DFT results

At the PBE level, Pb5 S2 Se1 Te2 (space group I4mm, no. 107) shows a cell volume per atom of 31.9 Å^3/atom.

At the PET-OMAD-S (machine-learned potential) level, RbOH (rubidium hydroxide) (space group P21/m, no. 11) ((001) in-plane biaxial strain of +1.6%) shows a cell volume per atom of 16.7 Å^3/atom.

At the PBEsol level, Co4 Fe5 Pd1 (space group P4/m, no. 83) shows a cell parameter a of 6.373 Å, a cell length c of 2.819 Å, a mass density of 9.012 g/cm3 and a mean NN distance of 2.435 Å.

According to PBE, Co4 Cr2 Si7 Ta2 (space group I4/mmm, no. 139) has a cell volume per atom of 12.5 Å^3/atom.

According to PBEsol, BaSnP2O8 (space group C2/m) (+0.8% uniaxial strain along [001]) has an electron effective mass m* of 0.65 m_e.

At the PBEsol level, K1 Mo2 O6 Y1 (space group P4/mmm, no. 123) shows an E_form of -2.33 eV per atom.

According to PBE0@PBE, rock-salt silver chloride (space group Fm-3m, no. 225) has a computed VBM–CBM gap of 3.12 eV. When AgCl (Fm-3m) is measured, the band gap is 3.0 eV.

At the PBE level, zircon-type calcium chromate (ε_biax = +1.5% in the (001) plane, all other strains zero) shows a static dielectric constant ε0 of 9.5.